{"compound": "PbCaO2", "space_group": "#187", "method": "DFT-PBEsol", "formation energy from the elements [eV/atom]": -1.92}
{"compound": "CaSrTi2O6", "space_group": "Fm-3m", "method": "DFT-r2SCAN", "calculated Eg [eV]": 2.32}
{"compound": "MoWS4", "space_group": "#187", "system": "biaxial ε∥ = +1%, (0001) plane", "method": "PBE+D3(BJ)", "strain perpendicular to the (0001) plane [%]": -0.321}
{"compound": "HfZrTi2O8", "space_group": "#8", "method": "DFT-PBEsol", "remark": "without LO-TO splitting", "maximum zone-center phonon frequency (no LO-TO splitting) [cm-1]": 849}
{"compound": "h-MgO", "system": "uniaxial strain ∥ [0001]: +0.75%", "method": "AM05", "volume per atom [Å^3/atom]": 11.4, "experiment": "unstrained MgO (Fm-3m): volume = 9.34 Å³/atom (diffraction)"}
{"compound": "HfGeO4", "space_group": "P-4m2", "method": "PET-OMat-S+D3(BJ) (machine-learned potential)", "volume per atom [Å^3/atom]": 10.6, "experiment": "HfGeO4 (I41/a): volume = 10.34 Å³/atom (diffraction)"}
{"compound": "CdHg2Zn2S5", "space_group": "#44", "method": "DFT-PBE", "formation energy from the elements [eV/atom]": -0.48}
{"compound": "hexagonal La2O3", "space_group": "#164", "method": "DFT-PBE", "remark": "doubtful", "directional harmonic mean hole mass ⟨1/mh*⟩⁻¹ [m₀]": 1.899}